{"formula": "CoAgCu2", "sg": "P6/mmm", "xc": "r²SCAN", "volume [Å³ per atom]": 15.9}
{"formula": "beta-SrSi2", "sg": "I4_1/amd, No. 141", "case": "ε_[001] = -1.2%, uniaxial", "xc": "GGA-PBEsol", "density of states within about 0.2 eV of the Fermi level [states/eV per atom]": 0.287, "energy relative to the unstrained cell [meV/atom]": 1.401, "uniaxial stress, positive in tension [GPa]": -1.722}
{"formula": "D022 TaAl3", "xc": "GGA-PBEsol", "volume [Å³ per atom]": 15.6, "measured": "volume = 15.75 Å³/atom (293 K, diffraction)"}
{"formula": "Sn2Si3C2Ge3", "sg": "R3m, No. 160", "case": "biaxially strained by +2.4% in the (0001) plane", "xc": "GGA-PBEsol", "strain normal to the (0001) plane [%]": -0.992}
{"formula": "Pb3HgS3Se", "sg": "Pm, No. 6", "xc": "GGA-PBE", "volume [Å³ per atom]": 32.2}
{"formula": "β-brass (CuZn)", "sg": "Pm-3m, No. 221", "case": "under an applied pressure of 7.5 GPa", "xc": "GGA-PBE", "remark": "without LO-TO splitting", "highest zone-center phonon frequency [cm⁻¹]": 221}
{"formula": "HfTiNb2C2N2", "sg": "P3m1, No. 156", "case": "ε_[11-20] = +2%, uniaxial", "xc": "AM05", "theoretical band gap [eV]": 0.00}
{"formula": "HfSn3O8", "sg": "P2/m", "case": "+2.4% biaxial strain in the (001) plane, other dimensions held", "xc": "PBE0@PBE", "theoretical smallest direct gap [eV]": 3.544}
{"formula": "YScInN3 (yttrium scandium indium nitride)", "sg": "P3m1, No. 156", "xc": "GGA-PBE", "mean electron effective mass [electron masses]": 0.48}
{"formula": "GaAlNP", "sg": "P3m1, No. 156", "case": "biaxially strained by -2% in the (0001) plane", "xc": "LDA", "energy relative to the unstrained cell [meV/atom]": 9.219, "mean in-plane stress, positive in tension [GPa]": -4.829}
{"formula": "Ta2O5", "sg": "Pmmn", "case": "+2.25% biaxial strain in the (001) plane, other dimensions held", "xc": "HSE", "theoretical smallest direct gap [eV]": 4.167, "measured": "unstrained Ta2O5 (Amm2): band gap = 4.0 eV (powder, diffuse reflectance)"}
{"formula": "W2MoSi6 (tungsten molybdenum silicide)", "sg": "C2/m, No. 12", "xc": "LDA", "remark": "doubtful: it includes the strain energy of another functional's geometry", "formation energy [eV per atom]": -0.47}
{"formula": "Tl4Ga4S3Se5", "sg": "P3m1, No. 156", "case": "biaxially strained by +1% in the (0001) plane", "xc": "LDA", "volume [Å³ per atom]": 25.4}
{"formula": "intermetallic Ni3Ga2Sn2", "sg": "Cm, No. 8", "xc": "SevenNet-l3i5 (machine-learned potential)", "formation energy [eV per atom]": -0.28}
{"formula": "Ag3SCl", "sg": "R3, No. 146", "xc": "GGA-PBEsol", "remark": "doubtful", "static dielectric constant": 14.9}
{"formula": "In4GaP4As", "sg": "Cm", "case": "+1% biaxial strain in the (001) plane", "xc": "SevenNet-l3i5 (machine-learned potential)", "volume [Å³ per atom]": 26.2}